Calculated properties

Calculations on Mo (Fm-3m) with PBE yield a lattice parameter along the a axis of 4.000 angstrom, a density ρ of 9.959 g/cm^3 and a nearest-neighbor distance averaged over all atoms of 2.828 angstrom. In the lab, Mo (bcc, Im-3m) shows a density of 10300 kg/m³, or 10.3 g/cm³.
Calculations on HfGeSi<sub>2</sub>O<sub>8</sub> (P1, #1) with MACE-MPA-0 (machine-learned potential) yield a volume per atom of 10.2 Å3/atom.
With optB88-vdW, we obtain for ordered Ga<sub>0.5</sub>Al<sub>0.5</sub>As<sub>0.5</sub>Sb<sub>0.5</sub> (P3m1, #156) a volume per atom of 26.9 Å3/atom.
Calculations on ordered Hf<sub>0.5</sub>Zr<sub>0.5</sub>S<sub>2</sub> (P-3m1, #164) ((0001) plane strained biaxially by +1.5%) with SevenNet-l3i5+D3(BJ) (machine-learned potential) yield an E<sub>strain</sub> of 4.643 meV per atom and a mean biaxial stress (tension positive) of 2.222 GPa.
With LDA, we obtain for Nb<sub>3</sub>CrS<sub>6</sub> (P6<sub>3</sub>22, #182) (FM) (remark: doubtful: it includes the strain energy of another functional's geometry) a formation energy per atom of -1.27 eV/atom.
Calculations on B1 MgTe (initial structure: P3121) with LDA yield a volume per atom of 25.5 Å3/atom. Measurements on MgTe (P63mc) find a volume of 32.42 Å³/atom (diffraction).
Calculations on orthorhombic tridymite (SiO<sub>2</sub>) (C222<sub>1</sub>, #20) with non-SCC DFTB (tight binding) yield a volume per atom of 13.9 Å3/atom. When SiO2 (C2221) is measured, the volume is 15.08 Å³/atom (diffraction).
With LDA, we obtain for HfSiO<sub>4</sub> (I-4m2, #119) ((001) plane strained biaxially by -0.75%) a (001) out-of-plane strain of 0.729 %.
Calculations on IrRhO<sub>4</sub> (Cmmm, #65) (under 8 GPa pressure) with PBEsol yield a lattice parameter along the a axis of 6.230 angstrom, a lattice parameter b of 6.274 angstrom, a lattice parameter c of 3.103 angstrom, a density ρ of 9.834 g/cm^3, a nearest-neighbor distance averaged over all atoms of 1.925 angstrom and a shortest Ir–neighbor distance in the first coordination shell of 1.907 angstrom.
Calculations on ordered Zr<sub>0.25</sub>Ti<sub>0.75</sub>O<sub>2</sub> (C222, #21) ((010) plane strained biaxially by +0.8%) with r2SCAN yield a volume per atom of 12.2 Å3/atom.
Calculations on Au2Cu (P-3m1) (-0.75% biaxial strain in the (0001) plane) with AM05 yield a N(E) within ~0.2 eV of E<sub>F</sub> of 0.284 states/eV per atom, a mean Fermi speed of 11.55 10⁵ m/s, an E<sub>strain</sub> of 1.411 meV per atom and a mean biaxial stress (tension positive) of -1.979 GPa.
Calculations on InGaO3 (Cm) (-1% uniaxial strain along [010]) with PET-MAD-S 1.6 (machine-learned potential) yield a volume per atom of 11.9 Å3/atom. In the lab, unstrained InGaO3 (P63/mmc) shows a volume of 11.42 Å³/atom (diffraction).
Calculations on C40 CrSi<sub>2</sub> (P6<sub>2</sub>22, #180) (under 1.5 GPa pressure) with PBEsol yield a volume per atom of 11.5 Å3/atom. In experiments on CrSi2 (P6422) at ambient pressure, the volume is 12.02 Å³/atom (diffraction).
With HSE06@PBE, we obtain for ordered Mg<sub>0.25</sub>Zn<sub>0.75</sub>O (Pmm2, #25) ((001) plane strained biaxially by -0.75%) a calculated band gap of 2.89 eV. In experiments on Mg0.25Zn0.75O (alloy, P63mc), the band gap is 3.83 eV (film, optical absorption).
Calculations on Hf5C2N3 (I4/mmm) (+2.4% uniaxial strain along [001]) with LDA yield a calculated band gap of 0.00 eV.
With PET-OMat-S (machine-learned potential), we obtain for 2H-GaSb (remark: without LO-TO splitting) a highest-frequency Γ mode without LO–TO splitting of 210 cm⁻¹. Experiment gives GaSb (zinc blende, F-43m) a highest zone-centre phonon of 225.6 cm⁻¹ (Raman scattering).
Calculations on Ti<sub>2</sub>Na<sub>2</sub>Sb<sub>2</sub>O (I4/mmm, #139) with MS2 yield a total magnetic moment per atom of 0.15 μB per atom.
With PBE, we obtain for WFeB8 (C2/m) a N(E) within ~0.2 eV of E<sub>F</sub> of 0.110 states/eV per atom.
With PBEsol, we obtain for ordered TiSi<sub>0.5</sub>Ge<sub>1.5</sub> (C222, #21) ((001) plane strained biaxially by -1%) a lattice parameter along the a axis of 4.882 angstrom, a lattice parameter b of 8.362 angstrom, a lattice parameter c of 8.704 angstrom, a density ρ of 6.387 g/cm^3, a nearest-neighbor distance averaged over all atoms of 2.573 angstrom and a shortest Ge–neighbor distance in the first coordination shell of 2.555 angstrom.
Calculations on ReMoS<sub>4</sub> (Cm, #8) with PBE yield a N(E) within ~0.2 eV of E<sub>F</sub> of 0.440 states/eV per atom.
With PBE, we obtain for BiTaNa<sub>2</sub>O<sub>6</sub> (P4/mmm, #123) (under uniaxial strain of -2% in the [100] direction) (remark: doubtful) a N(E) within ~0.2 eV of E<sub>F</sub> of 0.123 states/eV per atom.
With PBE, we obtain for wurtzite ZnTe (P6<sub>3</sub>mc, #186) (remark: doubtful) a static dielectric constant ε<sub>0</sub> of 11.6. Experiment gives ZnTe (F-43m) a static permittivity of 10.1.
With PBE0@PBE, we obtain for Al<sub>2</sub>GaP<sub>3</sub> (P3m1, #156) a calculated band gap of 2.85 eV.
With PBE, we obtain for MoTi<sub>2</sub>N<sub>3</sub> (Immm, #71) a volume per atom of 9.8 Å3/atom.
Calculations on W5Ta (Cmmm) with r2SCAN yield a formation energy per atom of -0.04 eV/atom.
With MACE-MPA-0 (machine-learned potential), we obtain for Cu<sub>2</sub>Co<sub>3</sub> (P-3m1, #164) (under uniaxial strain of +2.4% in the [0001] direction) a volume per atom of 11.5 Å3/atom.
Calculations on InAu<sub>2</sub> (P6<sub>3</sub>/mmc, #194) with PET-MAD-S 1.6 (machine-learned potential) yield a volume per atom of 19.1 Å3/atom.
Calculations on B<sub>2</sub>NAs (P3m1, #156) (constrained to the B<sub>2</sub>NP lattice) with rev-vdW-DF2 yield a N(E) within ~0.4 eV of E<sub>F</sub> of 0.235 states/eV per atom.
With PET-MAD-S 1.6 (machine-learned potential), we obtain for BiReO<sub>4</sub> (Cmcm, #63) (under uniaxial strain of -2% in the [001] direction) a volume per atom of 13.1 Å3/atom. Experiment gives unstrained BiReO4 (Cmcm) a volume of 13.20 Å³/atom (diffraction).
With PBE, we obtain for delafossite TaCuN<sub>2</sub> ((10-10) plane strained biaxially by -0.8%) a directionally averaged hole effective mass (harmonic mean) of 0.332 m₀, an E<sub>strain</sub> of 2.807 meV per atom and a mean biaxial stress (tension positive) of -3.919 GPa.
Calculations on NbZr<sub>3</sub>C<sub>4</sub> (R-3m, #166) ((0001) plane strained biaxially by +2%) with PBEsol yield a volume per atom of 12.6 Å3/atom.
With PBEsol, we obtain for YAlO3 (R-3c) a ⟨ε<sub>∞</sub>⟩ of 4.278. In the lab, YAlO3 (orthorhombic distorted perovskite (Pbnm), Pnma) shows an electronic permittivity of 3.625 (single crystal, along b, 300 K, spectroscopic ellipsometry).